DFT results

When CuAu-ordered AgInSe2 (space group P-4m2) is calculated with r²SCAN, the calculated band gap is 0.17 eV. Experimentally, AgInSe2 (chalcopyrite, I-42d) has a band gap of 1.24 eV (direct). When LiZn<sub>2</sub>GaS<sub>4</sub> (space group I-42m, tetragonal) (ε<sub>biax</sub> = -1.6% in the (100) plane) is calculated with B1WC, the calculated band gap is 3.58 eV. When C<sub>2</sub>F<sub>6</sub>Se (space group P2<sub>1</sub>/m, monoclinic) (at a pressure of 4.5 GPa) is calculated with HSE06+D3, the calculated band gap is 4.42 eV. We ran DFT-LDA on Li<sub>7</sub>Nb<sub>12</sub>S<sub>24</sub> (space group P-1, triclinic) and found that its calculated band gap is 0.00 eV. When Ag<sub>3</sub>HfF<sub>7</sub> (space group Cm, monoclinic) is calculated with mBJ, the calculated band gap is 3.78 eV. We ran rVV10 on C<sub>6</sub>F<sub>4</sub>I<sub>2</sub> (space group P2<sub>1</sub>/c, monoclinic) (ε<sub>biax</sub> = -2% in the (001) plane) and found that its calculated band gap is 2.61 eV. We ran PBEsol+DMFT on W2TiTe6 (space group P-6m2) and found that its calculated band gap is 0.00 eV. We ran BLYP on rock-salt InAs (space group Fm-3m) (at 2 GPa) and found that its calculated band gap is 0.00 eV. Experiment gives InAs (F-43m) at ambient pressure a band gap of 0.41 eV (12 K, photoluminescence). When AgCuIn<sub>2</sub>Se<sub>2</sub>Te<sub>2</sub> (space group C2, monoclinic) is calculated with DFT-LDA, the calculated band gap is 0.00 eV. We ran HSE12 on C<sub>12</sub>H<sub>10</sub>Cl<sub>2</sub>HgN<sub>2</sub>O<sub>4</sub> (space group P-1, triclinic) and found that its calculated band gap is 3.85 eV. We ran HSE on LiLuPdGe (space group F-43m, cubic) and found that its calculated band gap is 0.57 eV. We ran HSE on wolframite-type NiMoO4 (space group P2/c) (spins parallel) and found that its calculated band gap is 2.50 eV. Measurements on NiMoO4 (P2/c) find a band gap of 1.7 eV (polycrystal, 295 K, optical reflectance edge). We ran GGA-PBEsol on ordered In<sub>0.25</sub>Ga<sub>0.75</sub>P<sub>0.5</sub>Sb<sub>0.5</sub> (space group Cmm2, orthorhombic) (ordered variant in Cmm2) and found that its calculated band gap is 0.00 eV. We ran HSE on La<sub>4</sub>Sc<sub>3</sub>InO<sub>12</sub> (space group P-1, triclinic) (in the La<sub>4</sub>InGa<sub>3</sub>O<sub>12</sub> lattice) and found that its calculated band gap is 6.08 eV. When WReS<sub>2</sub>Se<sub>2</sub> (space group P3m1, trigonal) is calculated with DFT-LDA, the calculated band gap is 0.00 eV. When 2H delafossite silver aluminium oxide (sheared by +4.5% between the [0001] and [11-20] axes) is calculated with AM05, the calculated band gap is 1.53 eV. In the lab, unstrained AgAlO2 (Pna21) shows a band gap of 2.83 eV. We ran PBEsol+SOC on La<sub>2</sub>SeH<sub>4</sub> (space group R-3m, rhombohedral) and found that its calculated band gap is 1.87 eV. When L12 AuCu<sub>3</sub> (space group Pm-3m, cubic) (sheared by +1.2% between the [001] and [110] axes) is calculated with r²SCAN, the calculated band gap is 0.00 eV. In the lab, unstrained AuCu3 (Pm-3m) shows a band gap of 0 eV (a metal, no gap). We ran DD-r²SCANH on Cs<sub>2</sub>H<sub>4</sub>AsPO<sub>8</sub> (space group C2, monoclinic) and found that its calculated band gap is 8.84 eV. We ran mBEEF on ordered Hf<sub>0.5</sub>Ti<sub>0.5</sub>ZrO (space group P1, triclinic) and found that its calculated band gap is 0.00 eV. When SrEu<sub>4</sub>Mg (space group P4/mmm, tetragonal) is calculated with HSE, the calculated band gap is 0.00 eV. When AgAl3In2Se8 (space group P-4) is calculated with GW (G₀W₀@HSE06), the calculated band gap is 2.09 eV. When TiRuRhAl (space group F-43m, cubic) (ε<sub>biax</sub> = +2.4% in the (110) plane, all other strains zero) is calculated with MS0 (remark: doubtful: the gap is so narrow that the bands may be crossed or inverted), the calculated band gap is 0.14 eV. We ran OFR2 on D022 VPt3 (space group I4/mmm) (+1.5% biaxial strain in the (100) plane) and found that its calculated band gap is 0.00 eV. When BaBiSe<sub>2</sub>F (space group P4/nmm, tetragonal) (ε_[110] = +1%, uniaxial) is calculated with evGW0@r²SCAN, the calculated band gap is 0.76 eV. When C<sub>8</sub>H<sub>12</sub> (space group C2/c, monoclinic) (at a pressure of 2 GPa) is calculated with DFT-LDA, the calculated band gap is 5.74 eV. When Nb<sub>3</sub>AlN<sub>2</sub> (space group P6<sub>3</sub>/mmc, hexagonal) (ε<sub>biax</sub> = -2% in the (0001) plane) is calculated with GGA-PBEsol, the calculated band gap is 0.00 eV. When 2H-tungsten(IV) telluride (ε_[11-20] = +0.75%, uniaxial) is calculated with DFT-LDA, the calculated band gap is 0.84 eV. Measurements on WTe2 (1T', 6-layer polytype) find a band gap of 0.06 eV (quantum spin Hall monolayer on bilayer graphene/6H-SiC, ARPES). We ran GGA-PBEsol on Bi<sub>2</sub>WO<sub>6</sub> (bismuth tungsten oxide) (space group Aea2, orthorhombic) (ε<sub>biax</sub> = -4.5% in the (001) plane) and found that its calculated band gap is 1.76 eV. When TaVGe (space group Imma, orthorhombic) (ε = -2.4% along [100], all other strain components zero) is calculated with HSE, the calculated band gap is 0.00 eV. We ran r²SCAN on CuZn2AlTe4 (space group C2) and found that its calculated band gap is 1.53 eV. We ran HSE on ScHf<sub>5</sub>N<sub>6</sub> (space group C2/m, monoclinic) (at a pressure of 4 GPa) and found that its calculated band gap is 0.00 eV.